cubic NiP2
functional: GGA-PBEsol
compression modulus: 165 GPa

TiRhAg (C2/c)
functional: GGA-PBEsol
compression modulus: 179 GPa

Mo2WB6 (R-3m)
functional: HSE
compression modulus: 322 GPa

ordered AgAuTe0.5Se0.5 (Cmm2)
functional: rVV10
compression modulus: 28 GPa

GaAl2N3 (Immm)
functional: GGA-PBEsol
compression modulus: 253 GPa

rock-salt YS (Fm-3m)
functional: r²SCAN
compression modulus: 101 GPa
observed: bulk modulus = 96.95 GPa (single crystal, from ultrasonic single-crystal elastic constants)

IrGa2 (Immm)
functional: HSE
compression modulus: 193 GPa

ScAlRu2 (Fm-3m)
functional: DFT-LDA
compression modulus: 196 GPa

Mg2HgO3 (C2/c)
functional: PET-OMat-S+D3(BJ) (machine-learned potential)
compression modulus: 136 GPa

CuNiSi4 (R-3m)
functional: GGA-PBEsol
compression modulus: 138 GPa

In2Ga2SSe3 (Pm)
functional: rVV10
compression modulus: 29 GPa

Nb4RuAlC2 (P-6m2)
functional: GGA-PBEsol
compression modulus: 218 GPa